DFT results

Be<sub>2</sub>AlN<sub>2</sub>Cl (space group P-6m2); DFT (PBEsol) (remark: doubtful); hole mass (harmonic mean over directions) 0.718 m_e
FeSi-type RuGe; DFT (PBE) (remark: doubtful: the gap is so narrow that the bands may be crossed or inverted); calculated smallest direct gap 0.250 eV; vs experiment: band gap 0.15 eV (B20 cubic, ceramic, electrical resistivity)
PbCdS2 (space group R3m), at 2 GPa; DFT (PBE); hole mass (harmonic mean over directions) 0.874 m_e
Ru<sub>3</sub>RhAl<sub>4</sub> (space group P4/mmm), P4/mmm site ordering, fraction of unlike pairs = 50%; DFT (PBEsol) (remark: doubtful); density of states within about 0.4 eV of the Fermi level 0.587 states/eV per atom
AuAg<sub>2</sub>Sn (space group P-6m2); MACE-MPA-0 (machine-learned potential); shear modulus (Hill average) 12.65 GPa; Young's modulus (Hill average) 35.65 GPa; elastic constant C11 78.29 GPa; elastic constant C12 59.24 GPa; elastic constant C13 55.21 GPa; elastic constant C33 98.76 GPa
magnesium germanium nitride (MgGeN<sub>2</sub>) (space group P3m1); DFT (PBE); lowest optical phonon at the zone centre (negative if imaginary) 158.1 cm⁻¹
Fe<sub>7</sub>Co (space group Im-3m), ε<sub>biax</sub> = +1% in the (001) plane; EAM (force field); volume 12 Å³ per atom
Ru<sub>2</sub>CoCu (space group Pmm2); DFT (PBEsol); formation energy 0.2 eV per atom